K2AuH3 (C2/c) by r2SCAN meta-GGA → mean atomic volume 19.9 Å3/atom
Ge2O3 (R-3) by r2SCAN+rVV10 → mean atomic volume 13.2 Å3/atom
tetragonal SrLa$_4$Cd$_2$ (I4/mmm) by r2SCAN meta-GGA → mean atomic volume 34.2 Å3/atom
BaAg2SiTe4 (I222) by r2SCAN+rVV10 → mean atomic volume 31.5 Å3/atom
cubic HgAl$_2$O$_4$ (Fd-3m) by r2SCAN meta-GGA → mean atomic volume 10.8 Å3/atom
NaSrPtH6 (F-43m) by DFT (PBEsol) → mean atomic volume 11.3 Å3/atom
Na3Dy(BO3)2 (P212121) by r2SCAN meta-GGA → mean atomic volume 12.2 Å3/atom
hexagonal Li$_2$Ca$_3$AgPb$_3$ (P-6m2) by r2SCAN meta-GGA → mean atomic volume 25.9 Å3/atom
Ba2Sn (Pnma) by r2SCAN meta-GGA → mean atomic volume 44.4 Å3/atom
tetragonal RbNaTe (P4/nmm) by HSE06+D3 → mean atomic volume 34.3 Å3/atom
rhombohedral ThNF (R-3m) by r2SCAN meta-GGA → mean atomic volume 15.7 Å3/atom
trigonal Tl$_2$(C$_3$H$_6$)(B$_{12}$H$_{12}$) (P3) by r2SCAN+rVV10 → mean atomic volume 11.6 Å3/atom
Sc2RuBe (P4/mmm) by DFT (PBEsol) → mean atomic volume 15.9 Å3/atom
monoclinic Ba$_8$Hf$_7$TiO$_{24}$ (C2/m) by r2SCAN meta-GGA → mean atomic volume 14.3 Å3/atom
YbCdPb (P-6m2) by BEEF-vdW → mean atomic volume 29.2 Å3/atom
monoclinic KI$_3$Cl$_2$ (P2$_1$/m) by r2SCAN meta-GGA → mean atomic volume 40.2 Å3/atom
rhombohedral KOCN (R3m) by DFT-LDA → mean atomic volume 17.9 Å3/atom
monoclinic LiBeCl$_3$ (C2/m) by r2SCAN+rVV10 → mean atomic volume 19.1 Å3/atom
cubic Li$_2$AgSn (F-43m) by r2SCAN meta-GGA → mean atomic volume 17.5 Å3/atom [experimental value: volume = 17.58 Å³/atom (diffraction)]
hexagonal LiBeP (P6$_3$mc) by r2SCAN+rVV10 → mean atomic volume 12.0 Å3/atom [experimental value: LiBeP (P4/nmm): volume = 13.15 Å³/atom (diffraction)]
tetragonal Cs$_2$Mg$_3$W$_4$O$_{16}$ (I-42d) by r2SCAN meta-GGA → mean atomic volume 19.1 Å3/atom
Ba3Pb5S8 (Pmm2) by r2SCAN+rVV10 → mean atomic volume 28.8 Å3/atom
Li5AlS4 (P21/m) by HSE06 hybrid DFT → mean atomic volume 16.5 Å3/atom
orthorhombic SrMg$_2$Ag (Cmcm) by r2SCAN meta-GGA → mean atomic volume 27.1 Å3/atom
Sc2CBr2 (R-3m) by rev-vdW-DF2 → mean atomic volume 19.8 Å3/atom
tetragonal KTh$_2$Sb$_4$Te$_2$ (I4/mmm) by r2SCAN+rVV10 → mean atomic volume 32.2 Å3/atom
NaReP2 (P63/mmc) by r2SCAN+rVV10 → mean atomic volume 16.9 Å3/atom
tetragonal RbBrCl (I4/mmm) by r2SCAN+rVV10 → mean atomic volume 35.3 Å3/atom
triclinic BaAl$_2$TeI$_6$ (P1) by r2SCAN+rVV10 → mean atomic volume 41.3 Å3/atom
SbSeI (P3m1) by r2SCAN+D4 → mean atomic volume 33.2 Å3/atom [experimental value: SbSeI (Pnma): volume = 31.15 Å³/atom (diffraction)]
trigonal Sn$_4$Se$_3$Cl$_2$ (P-3m1) by r2SCAN+rVV10 → mean atomic volume 27.8 Å3/atom
tetragonal NaHoIn$_6$ (P4/mmm) by r2SCAN meta-GGA → mean atomic volume 24.8 Å3/atom